r2SCAN+rVV10 run on Sr4BiTe2Br [I4/mmm] finished: average volume per atom = 36.8 A^3/atom
r2SCAN meta-GGA run on CsKPoO₃ [No. 164] finished: average volume per atom = 23.3 A^3/atom
r2SCAN meta-GGA run on Hf₃Zn₃Al [No. 44] finished: average volume per atom = 17.6 A^3/atom
r2SCAN meta-GGA run on Co₄Ni₃ [No. 71] finished: average volume per atom = 10.6 A^3/atom
r2SCAN meta-GGA run on Zr2NiPt [P21/m] finished: average volume per atom = 17.9 A^3/atom
r2SCAN+U run on Li₃MnV(PO₄)₃ [No. 2] finished: average volume per atom = 11.4 A^3/atom
r2SCAN meta-GGA run on MgRh4Ir3 [C2/m] finished: average volume per atom = 14.1 A^3/atom
r2SCAN meta-GGA run on CeNpS₃ [No. 62] finished: average volume per atom = 23.8 A^3/atom
r2SCAN meta-GGA run on ordered Ta₀.₇₅Nb₀.₂₅Mo₂ [No. 71] finished: average volume per atom = 16.3 A^3/atom
r2SCAN meta-GGA run on AgPdBrF₂ [No. 63] finished: average volume per atom = 16.6 A^3/atom
r2SCAN meta-GGA run on β′-europium molybdate finished: average volume per atom = 17.4 A^3/atom [lab value: volume = 17.17 Å³/atom (300 K, diffraction)]
r2SCAN+U run on Cu₂V₃Sb(PO₄)₆ [No. 1] finished: average volume per atom = 12.4 A^3/atom
r2SCAN meta-GGA run on Ti2MnCo [P4/mmm] finished: average volume per atom = 13.0 A^3/atom
r2SCAN meta-GGA run on Y2Pd5Ag [I4/mmm] finished: average volume per atom = 17.4 A^3/atom
r2SCAN meta-GGA run on AmB₄O₇ [No. 31] finished: average volume per atom = 8.5 A^3/atom
r2SCAN meta-GGA run on Nd₂PdGa₁₂ [No. 125] finished: average volume per atom = 19.0 A^3/atom
r2SCAN meta-GGA run on Au₃Ga₂Al [No. 59] finished: average volume per atom = 17.4 A^3/atom
r2SCAN meta-GGA run on V₂NiRh₃ [No. 65] finished: average volume per atom = 13.0 A^3/atom
r2SCAN meta-GGA run on RbC₂O₂ [No. 12] finished: average volume per atom = 16.4 A^3/atom
r2SCAN meta-GGA run on BaPt₆Sb₄ [No. 121] finished: average volume per atom = 22.0 A^3/atom
r2SCAN+rVV10 run on NaCd₂InTe₄ [No. 121] finished: average volume per atom = 36.0 A^3/atom
r2SCAN+U+rVV10 run on Ca2PbVCl8 [P2/m] finished: average volume per atom = 26.6 A^3/atom
r2SCAN meta-GGA run on Pd₁₄ZnAl [No. 123] finished: average volume per atom = 14.7 A^3/atom